VWSi2 [P-6m2]; DFT-PBEsol (remark: without LO-TO splitting); top optical phonon 445 cm-1
Bi3S3O2 [I4/mmm], -1.5% uniaxial strain along [100]; rVV10 (remark: without LO-TO splitting); top optical phonon 491 cm-1
PtTe [R-3m], -0.8% biaxial strain in the (0001) plane; r²SCAN+D3(BJ) (remark: without LO-TO splitting); top optical phonon 180 cm-1; vs measured: PtTe (R-3m): highest zone-centre phonon = 185.1 cm⁻¹ (film, Raman)
omega-Zr [P6/mmm]; HSE03 (remark: without LO-TO splitting); top optical phonon 162 cm-1
Zr3N2 [R-3m], external pressure of 4.5 GPa; DFT-r2SCAN (remark: without LO-TO splitting); top optical phonon 501 cm-1
SnCaSSe [Pmm2]; PET-OMat-S (machine-learned potential) (remark: without LO-TO splitting); top optical phonon 182 cm-1
Pb3SnSeTe3 [R3m]; PET-OMAD-S (machine-learned potential) (remark: without LO-TO splitting); top optical phonon 134 cm-1
SnN [P-62m]; DFT-r2SCAN (remark: without LO-TO splitting); top optical phonon 415 cm-1
CoPS [Pmn2_1], -2% [100] uniaxial strain; DFT-HSE06 (remark: without LO-TO splitting); top optical phonon 506 cm-1
BiHg2Ba4AsSb2 [Pm]; PET-MAD-S 1.6 (machine-learned potential) (remark: without LO-TO splitting); top optical phonon 155 cm-1
SnO [Pmn2_1], +1.5% shear, axes [100] and [010]; DFT (LDA) (remark: without LO-TO splitting); top optical phonon 480 cm-1
PF5 [P6_3/mmc]; r²SCAN+D3(BJ) (remark: without LO-TO splitting); top optical phonon 1001 cm-1